Calculated properties

| compound | space group | case | theory | remark | result | observed |
|---|---|---|---|---|---|---|
| Mg13Pb6 | P-3m1 | - | r2SCAN | - | E_f -0.11 eV/atom | - |
| NaMgH3 | R-3c | - | r2SCAN | - | E_f -0.30 eV/atom | NaMgH3 (Pnma): formation enthalpy -0.301 eV per atom (from hydrogen's equilibrium pressures) |
| Y4Bi2F | I4/mmm | - | r2SCAN | - | E_f -1.25 eV/atom | - |
| CsIn2VS4 | I-42m | - | PBE | - | mean atomic volume 30.1 Å^3/atom | - |
| MgBe2P2 | P-3m1 | - | diffusion Monte Carlo on cohesion (with LDA's fixed nodes) | - | E_coh (DMC) 3.55 eV/atom | - |
| ZrTcSi | Pnma | - | r2SCAN | - | mean atomic volume 16.2 Å^3/atom | - |
| chromium(III) fluoride | R-3c | transition: Néel | r2SCAN+U fit to orders, Monte Carlo | - | Néel temperature TN from a fit to the energies of magnetic orderings 24 K | Néel temperature 69.8 K (VF3 type, canted antiferromagnet) |
| CuCoP2O7 | P1 | - | r2SCAN+U | - | E_f -2.00 eV/atom | - |
| MnSiB | Cmcm | - | PBE | - | mean atomic volume 9.6 Å^3/atom | - |
| elpasolite Cs2KCrF6 | - | - | r2SCAN | - | magnetization μ_0M (r2SCAN) 0.19 T | - |
| KAgBi2O4 | C2/m | - | HSE06 | - | magnetic moment per atom 0.00 μ_B/atom | - |
| zirconia | Imma | - | PBE | - | mean atomic volume 24.0 Å^3/atom | ZrO2 (P21/c): volume 11.70 Å³/atom (diffraction) |
| Li2GeTeO6 | C2 | - | r2SCAN | - | mean atomic volume 10.7 Å^3/atom | - |
| Cs4NiO5 | P-1 | - | r2SCAN+U | - | mean atomic volume 24.5 Å^3/atom | - |
| CuCo3O6 | R3 | - | PBE | - | crystal density 6.23 g/cm^3; ΔE vs. competing phases 55 meV/atom; atomisation energy per atom 4.63 eV/atom; electronic density of states at the Fermi level N(EF) 0.14 per eV per atom | - |
| Ni5Sb | C2/m | - | PBEsol | - | mean atomic volume 11.7 Å^3/atom | - |
| LiNb3O6 | Immm | - | r2SCAN | - | crystal density 5.43 g/cm^3; ΔE vs. competing phases 19 meV/atom; atomisation energy per atom 6.49 eV/atom; electronic density of states at the Fermi level N(EF) 0.08 per eV per atom | - |
| Lu2Ni14Si3 | R-3m | - | r2SCAN | - | magnetic moment per atom 0.00 μ_B/atom | - |
| Mn2C6SbBr | P3m1 | - | r2SCAN+rVV10 | - | E_f -0.07 eV/atom | - |
| Rb2GeS3 | C2/m | - | DD-r2SCANH with spin-orbit coupling | - | calculated band gap Eg 4.58 eV | - |
| Mg5As3H | P-43m | - | r2SCAN+rVV10 | - | E_f -0.43 eV/atom | - |
| NaFe(CN)3 | R3c | ISPIN = 1 | r2SCAN | - | E_f -0.07 eV/atom | - |
| potassium hexafluorocobaltate(III) | P21/c | - | r2SCAN+U | - | max. atomic moment 3.15 μ_B; saturation magnetization 0.00 T; magnetic energy difference ΔE = E_other − EFM (lowest-energy other order) -1 meV per magnetic atom | - |
| RbAgC2 | P42/mmc | - | r2SCAN | - | magnetic moment per atom 0.00 μ_B/atom | - |
| Gd2Pt12B5 | P1 | - | r2SCAN | - | E_f -0.63 eV/atom | - |
| LiInBr2 | I4/mcm | - | r2SCAN+rVV10 | - | mean atomic volume 26.3 Å^3/atom | - |
| Y2Fe3S6 | C2/m | - | r2SCAN | - | crystal density 4.03 g/cm^3; ΔE vs. competing phases 142 meV/atom; atomisation energy per atom 4.89 eV/atom | - |
| copper(II) hexafluorozirconate | I4/m | - | r2SCAN+rVV10 | the magnetic order is undecided | magnetic moment per atom 0.00 μ_B/atom | - |
| CsNdZnTe3 | Cmcm | - | r2SCAN+rVV10 | - | crystal density 5.39 g/cm^3; ΔE vs. competing phases -7 meV/atom | density 5.45 g/cm³ (orthorhombic, 153 K, calculated from X-ray cell) |
| Ti3Bi | Pm-3m | ISPIN = 1 | r2SCAN+rVV10 | - | E_f -0.14 eV/atom | - |
| Lu4(CN2)3Cl6 | C2 | - | PBE | - | mean atomic volume 22.9 Å^3/atom | - |
| Cu2(CO3)Br2 | C2 | - | HSE06 | - | calculated band gap Eg 2.25 eV | - |